Simulation summary

Crystal, Space group, Method, Volume [Å³/atom], experimental value
HfSiO4, I4_1/amd, HSE06 hybrid DFT, 11, volume = 10.73 Å³/atom (diffraction)
In2GeS, I-42d, r²SCAN+rVV10, 27, -